When Sr<sub>2</sub>AgAu<sub>5</sub>Ga<sub>8</sub> (I4mm) is calculated with MACE-MPA-0 (machine-learned potential), the energy of formation is -0.42 eV/atom.
When Bi2WO6 (Aea2) is calculated with LDA (remark: doubtful: it includes the strain energy of another functional's geometry), the energy of formation is -2.05 eV/atom. Experiment gives Bi2WO6 (Pca21) a formation enthalpy of -1441 kJ/mol (oxide-melt solution calorimetry).
When Ta3Fe7CoSn (R3m) is calculated with PBEsol, the energy of formation is -0.19 eV/atom.
We ran MACE-MPA-0+D3(BJ) (machine-learned potential) on K2HfZrO6 (Cm) and found that its energy of formation is -2.73 eV/atom.
When Sc<sub>2</sub>Bi<sub>2</sub>Se<sub>4</sub>TeS (C2/m) is calculated with LAK (remark: doubtful: it includes the strain energy of another functional's geometry), the energy of formation is -0.95 eV/atom.
We ran r2SCAN on Y<sub>8</sub>CoAg<sub>2</sub> (C2/m) and found that its energy of formation is -0.13 eV/atom.
We ran PET-OMat-S (machine-learned potential) on Y4Ir7Ge6 (Im-3m) and found that its energy of formation is -0.87 eV/atom.
We ran SOGGA on La<sub>2</sub>NiGa<sub>6</sub> (Fm-3m) (remark: doubtful: it includes the strain energy of another functional's geometry) and found that its energy of formation is -0.62 eV/atom.
When HfNiGe (P6<sub>3</sub>mc) is calculated with PBEsol, the energy of formation is -0.80 eV/atom.
When a two-dimensional (2D) nanosheet of SnInSbTe<sub>4</sub> (R3m) (1-layer) is calculated with rev-vdW-DF2, the energy of formation is -0.17 eV/atom.
We ran PET-MAD-S 1.6 (machine-learned potential) on SrRu<sub>2</sub>Ge<sub>2</sub> (Fddd) and found that its energy of formation is -0.55 eV/atom.
We ran r2SCAN on MnCo5Ni4 (Pmmm) (remark: doubtful) and found that its energy of formation is 0.00 eV/atom.
We ran PBEsol on Pt<sub>2</sub>TeSe<sub>3</sub> (Pmc2<sub>1</sub>) and found that its energy of formation is -0.36 eV/atom.
When Cd<sub>2</sub>Sn<sub>2</sub>PSb<sub>3</sub> (C2) is calculated with SevenNet-0 (machine-learned potential), the energy of formation is -0.05 eV/atom.
We ran r2SCAN on CoNi<sub>4</sub>Si<sub>10</sub> (I4/m) and found that its energy of formation is -0.39 eV/atom.
When Hf<sub>2</sub>SiAsTe<sub>2</sub> (P-4m2) is calculated with LDA, the energy of formation is -0.80 eV/atom.